- vacancy-ordered double perovskite cesium tin(IV) iodide, uniaxially strained by +2% along [001]: DFT (LDA) atomic volume 40.7 Å³ per atom [lab value: unstrained Cs2SnI6 (Fm-3m): volume = 43.67 Å³/atom (293 K, diffraction)]
- hexagonal SiGe [P6_3/mmc, hexagonal]: DFT-PBE atomic volume 18.4 Å³ per atom
- ScIn2GaO6 [R3], -2% biaxial strain in the (0001) plane: DFT (LDA) atomic volume 11.2 Å³ per atom
- hexagonal VNbC2 [P-6m2, hexagonal], (0001) biaxial strain, ε = -4.5%: DFT-PBE atomic volume 9.8 Å³ per atom
- WHfSe4 [P-6m2]: optB88-vdW atomic volume 23.3 Å³ per atom
- rhombohedral Si3GeO8 [R-3, rhombohedral], (0001) biaxial strain, ε = -1.5%: DFT-PBEsol atomic volume 7.5 Å³ per atom
- tetragonal GeGa2Te4 [I-4m2, tetragonal]: DFT-PBEsol atomic volume 26.5 Å³ per atom
- LiCa3MgB3N6 [R-3m], +3.6% biaxial strain in the (0001) plane: DFT (r2SCAN) atomic volume 12.6 Å³ per atom
- beta-copper(II) selenide, uniaxially strained by +0.75% along [001]: PET-MAD-S 1.6 (machine-learned potential) atomic volume 19.9 Å³ per atom [lab value: unstrained CuSe (P63/mmc): volume = 19.31 Å³/atom (diffraction)]
- orthorhombic Al2TeS [Fmmm, orthorhombic], P = 3 GPa: PET-OMAD-S (machine-learned potential) atomic volume 21.5 Å³ per atom
- beta-tin nitride [P6_3/m, hexagonal], uniaxially strained by -1.5% along [0001]: DFT-PBE atomic volume 17.0 Å³ per atom
- hexagonal In2GaAlSe6 [P-6m2, hexagonal]: PBE+D3 atomic volume 25.1 Å³ per atom
- NbO2 [C2/m], -1.2% biaxial strain in the (100) plane: SevenNet-l3i5 (machine-learned potential) atomic volume 14.0 Å³ per atom [lab value: unstrained NbO2 (I41/a): volume = 11.69 Å³/atom (diffraction)]
- SnHf3O8 [P3m1]: SevenNet-0 (machine-learned potential) atomic volume 30.3 Å³ per atom
- cubic LiPt2Sn [Fm-3m, cubic]: optB88-vdW atomic volume 16.1 Å³ per atom
- Zr2TaNb2N5 [R3m], -0.75% biaxial strain in the (0001) plane: DFT-PBEsol atomic volume 10.9 Å³ per atom
- rhombohedral Au3AsS3 [R3c, rhombohedral]: PET-MAD-S 1.6 (machine-learned potential) atomic volume 22.2 Å³ per atom
- cubic MoSTe [F-43m, cubic]: DFT-PBE atomic volume 23.2 Å³ per atom
- wurtzite zinc sulfide [P6_3mc, hexagonal], starting from the wurtzite structure: DFT (LDA) atomic volume 19.0 Å³ per atom [lab value: volume = 19.81 Å³/atom (diffraction)]
- famatinite Cu3SbS4 [I-42m, tetragonal]: DFT (r2SCAN) atomic volume 19.4 Å³ per atom [lab value: volume = 19.49 Å³/atom (diffraction)]
- tetragonal Ti2CN [P4/mmm, tetragonal], P = 4 GPa: SevenNet-0 (machine-learned potential) atomic volume 9.7 Å³ per atom
- Sn2Si3Ge5 [I-4m2]: PET-MAD-S 1.6 (machine-learned potential) atomic volume 24.1 Å³ per atom
- tetragonal cupric oxide [P4_2/mmc, tetragonal]: DFT-PBEsol atomic volume 10.7 Å³ per atom [lab value: CuO (C2/c): volume = 10.13 Å³/atom (diffraction)]
- orthorhombic InB5N4P2 [Amm2, orthorhombic]: rev-vdW-DF2 atomic volume 12.6 Å³ per atom
- TiS [R-3m]: DFT-PBEsol atomic volume 14.6 Å³ per atom [lab value: volume = 14.86 Å³/atom (diffraction)]
- monoclinic nickel phosphorus trisulfide [C2/m, monoclinic], uniaxially strained by +3% along [100]: vdW-DF-cx (remark: not the ground state; doubtful) atomic volume 18.1 Å³ per atom
- TaNbMoC3 [Imm2]: DFT-PBEsol atomic volume 10.7 Å³ per atom
- tetragonal Ga7AlP8 [P-4m2, tetragonal], (001) biaxial strain, ε = -1.2%: GFN1-xTB (tight binding) atomic volume 22.1 Å³ per atom
- cubic PdSiC [F-43m, cubic]: PET-OMat-S (machine-learned potential) atomic volume 13.5 Å³ per atom
- trigonal ZrGeCl6 [P-31m, trigonal]: optB88-vdW atomic volume 28.0 Å³ per atom
- Pb4Te3Se [R3m]: DFT-PBE atomic volume 35.1 Å³ per atom
- tetragonal TaRu2Al [P4/mmm, tetragonal]: DFT-PBE atomic volume 14.8 Å³ per atom